Simulation summary

NbTa₂MoB₄ in Amm2 was studied in r2SCAN, where its resistivity at 300 K equals 14.5 μΩ cm.
Within PBEsol, stannite copper cadmium germanium sulfide is found to have a theoretical band gap of 0.38 eV. Experimentally, Cu2CdGeS4 (orthorhombic wurtzite-like, Pmn21) has a band gap of 2.05 eV (quoted from earlier experiment).
ZrAgAl in I4mm was studied in MACE-MPA-0 (machine-learned potential), where its lowest optical phonon at the zone centre (negative if imaginary) equals 110.4 cm⁻¹.
ZnO in P63mc (+1% biaxial strain in the (11-20) plane, other dimensions held) was studied in HSE06 (remark: without LO-TO splitting), where its highest zone-center phonon frequency equals 566 cm⁻¹.
Zr₅Li in P4/mmm was studied in HSE06, where its volume equals 22.5 Å³ per atom.
Within LDA, Mo₃ZrSe₈ in P3̄m1 (lattice parameters set to Hf₃ZrSe₈ values) is found to have a density of states within about 0.4 eV of the Fermi level of 0.848 states/eV per atom and a largest spin moment on one atom of 0.000 μB.
Within AM05, Na2HgTe2 in P21/m (on the lattice of In2HgTe2) is found to have a density of states within about 0.2 eV of the Fermi level of 0.614 states/eV per atom.
Within HSE06, CaZnC2N4 in R-3m (2 + 2 superlattice) is found to have a theoretical band gap of 4.04 eV.
GaAl₂P₃ in I4̄m2 was studied in r2SCAN, where its volume equals 20.4 Å³ per atom.
ScHgGaAl in Pmmm was studied in r2SCAN+SOC, where its formation energy equals -0.44 eV per atom.
LiHF in C2/m was studied in PBEsol, where its static dielectric constant equals 4.7.
CdAu₂Sn in Pm was studied in optB86b-vdW, where its density of states within about 0.2 eV of the Fermi level equals 0.333 states/eV per atom and its mean Fermi velocity equals 9.069 10⁵ m/s.
Within r2SCAN, MgZn₂O₃ in I4̄m2 (8 GPa) is found to have a mean lattice thermal conductivity at 300 K of 33.79 W/(m K), a lattice thermal conductivity across the c axis at 300 K of 37.57 W/(m K) and a mean lattice thermal conductivity at 300 K with a single isotope of each element of 36.77 W/(m K).
Within HISS+SOC, Ru₅Al in P6̄m2 is found to have a density of states within about 0.2 eV of the Fermi level of 0.505 states/eV per atom.
BaSrSbCl in R3m was studied in HSE06, where its volume equals 38.0 Å³ per atom.
Pd₇Cd in Fm3̄m was studied in PET-MAD-S 1.6 (machine-learned potential), where its formation energy equals -0.16 eV per atom.
Within r2SCAN, Pd₂Au₇ in P3̄1m is found to have a volume of 16.9 Å³ per atom.
Within PBEsol, TaNb₂Ru₂N₅ in P3m1 is found to have a volume of 10.4 Å³ per atom.
NbWSSe₃ in P3m1 ((0001) biaxial strain, ε = -1.6%) was studied in GFN1-xTB (tight binding) (remark: doubtful: it relaxed to a cell whose proportions differ from the given one's by over 8%; without LO-TO splitting), where its highest zone-center phonon frequency equals 342 cm⁻¹.
Pb₄CdTe₅ in I4/mmm was studied in PBEsol (remark: without LO-TO splitting), where its highest zone-center phonon frequency equals 125 cm⁻¹.
Within r2SCAN, ScPtPdIn in F-43m (remark: without LO-TO splitting) is found to have a highest zone-center phonon frequency of 216 cm⁻¹.
Li₃SbO₄ (lithium orthoantimonate) in P4̄3n was studied in AM05, where its volume equals 11.5 Å³ per atom. Experiment gives Li3SbO4 (P2/c) a volume of 9.49 Å³/atom (293 K, diffraction).
AlBr2I in P-1 (at 6 GPa) was studied in HSE06+D3, where its lowest optical phonon at the zone centre (negative if imaginary) equals 59.95 cm⁻¹.
Within r2SCAN, Sn₃CSi₆ in Cm is found to have a mean distance from Sn to its 4 nearest neighbours of 2.541 Å and a mean distance from C to its 4 nearest neighbours of 2.184 Å.
Within r2SCAN, KAuSe₂ in P4/mbm ((100) biaxial strain, ε = -3%) is found to have a lattice constant c of 3.583 Å, a density of 6.058 g/cm³, a mean distance to the nearest neighbour of 2.708 Å, a shortest distance from K to its first shell of neighbours of 3.399 Å, a longest distance from K to its first shell of neighbours of 3.995 Å and a strain normal to the (100) plane of 2.741 %. Experimentally, unstrained KAuSe2 (P4/mbm) has a = 7.699, c = 3.665 Å (diffraction).
BaLa2Ir in R3m was studied in HSE06 (remark: without LO-TO splitting), where its highest zone-center phonon frequency equals 137 cm⁻¹.
Mg₂HgN₂ in I4/mmm was studied in HSE06, where its formation energy equals -0.23 eV per atom.
MoTiSiGe₃ in C2 (-2.25% biaxial strain parallel to (010), zero out-of-plane strain) was studied in PET-MAD-S 1.6 (machine-learned potential) (remark: without LO-TO splitting), where its highest zone-center phonon frequency equals 380 cm⁻¹.
Within PBEsol, Ca₃Ag₂ in Immm is found to have a bulk modulus of 34 GPa.
W₄Se₅STe₂ in P1 was studied in rVV10 (remark: doubtful: it relaxed to a cell whose proportions differ from the given one's by over 8%), where its bulk modulus equals 48 GPa.
zinc-blende cadmium selenide was studied in r2SCAN, where its lattice constant a equals 6.138 Å, its density equals 5.497 g/cm³, its mean distance to the nearest neighbour equals 2.658 Å, its shortest distance from Se to its first shell of neighbours equals 2.658 Å and its longest distance from Se to its first shell of neighbours equals 2.658 Å. Measurements on it find a = 6.08 Å (zincblende, 300 K) and a density of 5.66 g/cm³ (zinc blende).
Within AM05, chalcopyrite magnesium silicon phosphide (applied [100]–[001] shear of +0.75%) is found to have an energy relative to the unstrained cell of 0.183 meV/atom and a shear stress of 0.377 GPa.